Calculated properties

SrRhSi3 (I4mm) was studied in DFT (r2SCAN), where its volume equals 18.1 Å³/atom.
Within hybrid DFT (HSE06), LiZnGaO3 (Cmc21) is found to have a volume of 11.1 Å³/atom.
B4N4H3F3 (R3) was studied in r²SCAN+rVV10, where its volume equals 8.9 Å³/atom.
Within hybrid DFT (HSE06), Li4MgSeS2 (R3m) is found to have a volume of 16.5 Å³/atom.
Within DFT (r2SCAN), CaNbO3(OH) (Pc) is found to have a volume of 11.4 Å³/atom.
Li3Rh2 (I4/mmm) was studied in DFT (r2SCAN), where its volume equals 13.5 Å³/atom.
Within DFT (r2SCAN), sodium trititanate (P21/m) is found to have a volume of 12.1 Å³/atom. When it is measured, the volume is 12.16 Å³/atom (diffraction).
Li4Sr3Ge2Sb2 (Immm) was studied in r²SCAN+rVV10, where its volume equals 24.3 Å³/atom.
Within DFT (r2SCAN), LiGd2S3 (C2/c) is found to have a volume of 21.2 Å³/atom.
Li2CdZnP2 (P-4m2) was studied in DFT (r2SCAN), where its volume equals 17.1 Å³/atom.
Li4Pd3Bi3 (I-4m2) was studied in DFT (r2SCAN), where its volume equals 19.6 Å³/atom.
Within r²SCAN+D4, SiICl (P21/m) is found to have a volume of 33.2 Å³/atom.
Within DFT (r2SCAN), ZrCd (P4/nmm) is found to have a volume of 21.8 Å³/atom.
Within hybrid DFT (HSE06), GaAlGeO5 (C2/c) is found to have a volume of 11.0 Å³/atom.
Within DFT (r2SCAN), Li2TbGa (Fm-3m) is found to have a volume of 17.9 Å³/atom.
Within DFT (r2SCAN), HfTiSn (P63/mmc) is found to have a volume of 19.6 Å³/atom.